[DFT-r2SCAN] Ca1 O2 (space group C2/c): volume per atom = 12.3 A^3/atom
[r²SCAN-L] Mg6Se5O (space group P31m) (remark: doubtful): hole effective mass m_h* harmonically averaged over directions = 0.695 m_0
[DFT-HSE06] ordered In₀.₄Al₀.₆As₀.₆P₀.₄ (space group Imm2), at 2 GPa: computed direct gap E_g,dir = 1.937 eV
[DFT-r2SCAN] Au1 F6 Li1 (space group R3̄): calculated density = 5.440 g cm⁻³, unit-cell parameter a = 4.963 Å, lattice parameter c = 13.65 Å, Li-site bond length averaged over the 6 nearest neighbours = 2.020 Å; vs measured: a = 4.995, c = 13.704 Å
[DFT (LDA)] As1 Hg1 Sb1 Sn1 (space group R3m): formation enthalpy = -0.02 eV per atom
[DFT-r2SCAN] NiPtAg2O4 (space group P2/m), -3% uniaxial strain along [010]: computed E_g = 0.47 eV
[DFT-r2SCAN] rock-salt ZnS (space group Fm-3m) (remark: doubtful: the gap is so narrow that the bands may be crossed or inverted): computed E_g = 0.13 eV; vs measured: ZnS (β (cubic)): band gap 3.6 eV (direct)
[WC] PtAg3 (space group Pm-3m), -1% uniaxial strain along [001]: volume per atom = 16.3 A^3/atom
[DFT-PBEsol] Ag1 Au1 Ca1 Pd1 (space group I4̄m2): C13 = 83.74 GPa, C33 = 144.1 GPa, C44 = 50.32 GPa, Drude ħω_p (rms average over x, y and z) = 5.367 eV, in-plane Drude plasma frequency = 5.196 eV, free-carrier plasma energy in the c direction = 5.695 eV
[DFT-PBEsol] Ge1 Sc2 Se4 (space group Fd3̄m) (remark: without LO-TO splitting): highest optical phonon frequency at Γ = 274 cm^-1
[rVV10] PCl3 (space group P63), at 1 GPa: lowest zone-centre optic mode frequency (negative when imaginary) = 63.79 cm^-1
[DFT-PBEsol] In2BNP2 (space group Cm), -1.5% uniaxial strain along [001]: mean density of states in a window of roughly ±0.2 eV centred on E_F = 0.054 states/eV per atom, E_strain = 1.274 meV atom⁻¹, uniaxial stress (+ tensile, − compressive) = -1.642 GPa
[DFT-PBEsol] Ba3 N1 P1 (space group P6₃/mmc) (remark: doubtful): mean high-frequency relative permittivity = 10.69, orientationally averaged refractive index in the long-wavelength limit = 3.270
[DFT-r2SCAN] Hf1 O2 (space group C2/m): volume per atom = 14.5 A^3/atom; vs measured: Hf1 O2 (P21/c): volume 11.53 Å³/atom (diffraction)
[DFT-PBEsol] KBe4Sb3 (space group P4/mmm): G_Hill = 9.99 GPa, Young's modulus (Voigt–Reuss–Hill average) = 27.38 GPa, C11 = 71.35 GPa, C12 = 24.53 GPa, C13 = 20.14 GPa, C33 = 51.27 GPa
[HISS] Ba4 Pd1 Pt1 Sr6 (space group C2/m): volume per atom = 52.2 A^3/atom
[DFT-PBEsol] B2 MgTl: formation enthalpy = -0.09 eV per atom; vs measured: formation enthalpy -12 kcal/mol, or -0.26 eV/atom (298 K)
[SOGGA] In2Te (space group C2/m): mean density of states in a window of roughly ±0.2 eV centred on E_F = 0.413 states/eV per atom
[DFT-HSE06] ordered Ga₀.₇₅Al₀.₂₅P₀.₂₅Sb₀.₇₅ (space group R3m): computed E_g = 0.00 eV
[DFT-r2SCAN] CsNa2As (space group R3m): calculated density = 2.839 g cm⁻³, mean NN distance = 3.103 Å, unit-cell parameter a = 5.095 Å, lattice parameter c = 19.81 Å, As-site bond length averaged over the 6 nearest neighbours = 2.987 Å
[DFT-PBEsol] HfBe2 (space group P6/mmm): basal-plane ρλ = 11.05 10⁻¹⁶ Ω m², product of resistivity and electron mean free path along the c direction = 6.820 10⁻¹⁶ Ω m²
[DFT-PBEsol] Ga5 Pt1 Sc3 (space group P6̄2m) (remark: without LO-TO splitting): highest optical phonon frequency at Γ = 250 cm^-1
[DFT-r2SCAN] ordered MgS₀.₂Se₀.₂Te₀.₆ (space group R3m): formation enthalpy = -1.21 eV per atom
[SevenNet-0 (machine-learned potential)] CrN (space group P-62m): volume per atom = 9.1 A^3/atom; vs measured: CrN (Fm-3m): volume 8.92 Å³/atom (diffraction)